CHGNet 0.3.0+D3(BJ) (machine-learned potential) run on orthorhombic Mo1 Se8 W3 (space group Pmm2, No. 25), -1% biaxial strain parallel to (010) finished: E(ε) − E(0) = 3.386 meV/atom, mean biaxial stress (tension positive) = -2.770 GPa
DFT-LDA run on Ge2PBr, sheet, +2% biaxial strain in its plane finished: calculated minimum direct energy gap = 1.149 eV
PBEsol+D3(BJ) run on Ge3Sn2SiN8 (space group Pm), +2% uniaxial strain along [100] finished: calculated minimum direct energy gap = 1.416 eV
GGA-PBEsol run on MgCuZn (space group Imma) finished: electronic density of states near the Fermi level (within about 0.2 eV) = 0.239 states/eV per atom
PET-OMAD-S (machine-learned potential) run on NbOS (space group Cmmm) finished: volume = 15.2 Å3/atom
r²SCAN run on SrTiO3 (space group Pm-3m), on the lattice of SrFeO3 finished: isotropic shear modulus μ (Hill approximation) = 144.7 GPa, E_VRH = 363.3 GPa, elastic stiffness coefficient c11 = 465.3 GPa, elastic stiffness coefficient c12 = 139.4 GPa, elastic stiffness coefficient c44 = 133.6 GPa [experiment: unstrained SrTiO3 (Pm-3m): shear modulus = 115 GPa, Young's modulus = 267 GPa, C11 = 318 GPa (single crystal); unstrained SrTiO3 (cubic perovskite, Pm-3m): C12 = 102.5 GPa (single crystal, 295 K); unstrained SrTiO3 (cubic, Pm-3m): C44 = 123.6 GPa (single crystal)]
MACE-MPA-0 (machine-learned potential) run on monoclinic Al4 As5 B2 P1 (space group Cm, No. 8) finished: lowest Γ-point phonon frequency excluding acoustic modes (imaginary reported as negative) = 76.29 cm-1
PBE+D3(BJ) run on trigonal Mo2 S7 Se1 W2 (space group P3m1, No. 156), -2% biaxial strain parallel to (0001) finished: directionally averaged hole effective mass (harmonic mean) = 1.023 mₑ, E(ε) − E(0) = 13.43 meV/atom, mean biaxial stress (tension positive) = -6.139 GPa
PET-MAD-S 1.6 (machine-learned potential) run on hexagonal Al3 Sc2 Zr2 (space group P6/mmm, No. 191) finished: K_0 = 74 GPa
DFT-LDA run on B27-TiB, +0.5% biaxial strain parallel to (001) finished: volume = 10.2 Å3/atom [experiment: unstrained TiB (Pnma): volume = 10.67 Å³/atom (diffraction)]
Stillinger-Weber (force field) run on tetragonal Cd2 Hg1 Se1 Te2 (space group I-4m2, No. 119) finished: isotropic shear modulus μ (Hill approximation) = 20.48 GPa, E_VRH = 53.46 GPa, elastic stiffness coefficient c11 = 74.76 GPa, elastic stiffness coefficient c12 = 26.81 GPa, elastic stiffness coefficient c13 = 35.31 GPa, elastic stiffness coefficient c33 = 67.68 GPa
GGA-PBEsol run on cubic Cl6 Rb2 Sc1 Tl1 (space group Fm-3m, No. 225) finished: mass density = 3.262 g/cm3, average distance from each atom to its closest neighbor = 2.795 Å, a = 10.88 Å, mean distance d_avg of the 6 nearest atoms from the Sc site = 2.465 Å
GGA-PBE run on rutile GeO2, under biaxial strain of +2.25% in the (110) plane, other dimensions fixed finished: lowest Γ-point phonon frequency excluding acoustic modes (imaginary reported as negative) = 164.9 cm-1
GGA-PBEsol run on tetragonal Ca1 Ge2 Ni2 (space group I4/mmm, No. 139), in the CaNi2Si2 lattice finished: ρ_0λ along c = 10.36 10⁻¹⁶ Ω m²
SevenNet-l3i5 (machine-learned potential) run on orthorhombic Li1 Nb1 O1 S1 (space group Imm2, No. 44) finished: isotropic shear modulus μ (Hill approximation) = 19.52 GPa, E_VRH = 52.04 GPa, highest zone-center phonon frequency of the computed cell = 598.3 cm-1
rev-vdW-DF2 run on rock-salt GeTe finished: isotropic Poisson ratio (VRH) = 0.175, speed of sound (longitudinal, polycrystalline) = 4.107 km/s, transverse wave speed c_T in a polycrystalline solid = 2.577 km/s, Debye temperature derived from elastic moduli = 278.1 K [experiment: GeTe (R3m): Poisson's ratio = 0.27 (resonant ultrasound spectroscopy at room temperature), transverse speed of sound = 1.8 km/s (polycrystal, resonant ultrasound spectroscopy), Debye temperature = 166 K (calorimetric, from liquid-helium-range heat capacity); GeTe (rhombohedral, R3m): longitudinal speed of sound = 3.384 km/s (ceramic, 300 K, ultrasonic flaw detector)]
GGA-PBE run on WSSe, sheet (remark: doubtful) finished: electron affinity = 4.11 eV
LAK run on GeSSe, sheet, -1.5% biaxial strain in its plane (remark: doubtful) finished: electron affinity = 5.69 eV
HSE06@PBE run on hexagonal N1 Na1 Sn1 (space group P63mc, No. 186) finished: calculated E_gap = 1.66 eV
r²SCAN run on hexagonal Au2 Th1 (space group P6/mmm, No. 191), external pressure of 3 GPa finished: volume = 22.2 Å3/atom [experiment: Au2 Th1 (P6/mmm) at ambient pressure: volume = 22.06 Å³/atom (diffraction)]
GGA-PBEsol run on monoclinic Ge2 Si2 Ti1 V1 (space group C2, No. 5) finished: mean distance d_avg of the 14 nearest atoms from the V site = 2.819 Å
Vashishta (force field) run on 3C-SiC (space group F-43m, No. 216) finished: volume = 10.3 Å3/atom [experiment: volume = 10.35 Å³/atom (diffraction)]
MACE-MPA-0 (machine-learned potential) run on rhombohedral Mg1 O8 Ti4 (space group R-3m, No. 166), +0.8% biaxial strain parallel to (0001) finished: volume = 11.7 Å3/atom
SevenNet-l3i5 (machine-learned potential) run on tetragonal C1 Mg2 Na2 S1 (space group P4mm, No. 99), -1.5% biaxial strain parallel to (001) finished: volume = 17.6 Å3/atom